Computed values

vdW-DF3-opt2 gives ScCsS<sub>2</sub> (P6<sub>3</sub>/mmc) (-4.5% strain applied along the [1-100] axis) an energy relative to the unstrained cell of 12.52 meV/atom and a uniaxial stress, positive in tension of -3.471 GPa.
DFT-PBEsol predicts that L10 CoPt (P4/mmm) (-1.2% uniaxial strain along [110]) (remark: without LO-TO splitting) has a top optical phonon of 226 cm-1.
PET-MAD-S 1.6 (machine-learned potential) predicts that NaCd2InSe3S (Cm) has a volume of 29 Å³/atom.
r²SCAN+rVV10 gives gamma′-tetracobalt nitride (-1.5% (111) biaxial strain) a density of states within about 0.2 eV of the Fermi level of 0.829 states/eV per atom, a spin polarisation near the Fermi level of -75.32 %, a largest spin moment on one atom of 2.101 μB, an energy relative to the unstrained cell of 2.574 meV/atom and a mean in-plane stress, positive in tension of -4.373 GPa. Experiment gives Co4N (Pm-3m) an ordered moment of 1.43 μB (film, for Co, 300 K, XMCD).
DFT-HSE06 gives Al<sub>2</sub>ZnSiP<sub>4</sub> (I-42m) (at the lattice parameters of ZnGa<sub>2</sub>SiP<sub>4</sub>) a calculated band gap of 2.2 eV.
DFT-HSE06 predicts that MgPbO<sub>2</sub> (Pnma) (at p = 8 GPa) has a calculated band gap of 2.5 eV.
DFT-r2SCAN predicts that TiPtIn (P63/mmc) has a phonon-limited resistivity at 300 K of 30 μΩ cm.
BEEF-vdW predicts that ordered InSb<sub>0.75</sub>P<sub>0.25</sub> (Cm) has a volume of 35 Å³/atom.
PET-MAD-S 1.6+D3(BJ) (machine-learned potential) gives β-mercury sulfide (+1% axial strain along [001] at fixed cross-section) a lowest optical phonon at the zone centre (negative if imaginary) of 151.8 cm⁻¹.
HISS predicts that MnGe (P6/mmm) (on the lattice of MnSn) (remark: without LO-TO splitting) has a top optical phonon of 248 cm-1.
DFT-HSE06 gives MgCa<sub>2</sub>Te<sub>3</sub> (P-3m1) a calculated smallest direct gap of 3.183 eV.
DFT-PBEsol predicts that Co<sub>3</sub>GeAl<sub>2</sub> (P4/mmm) has a volume of 11 Å³/atom.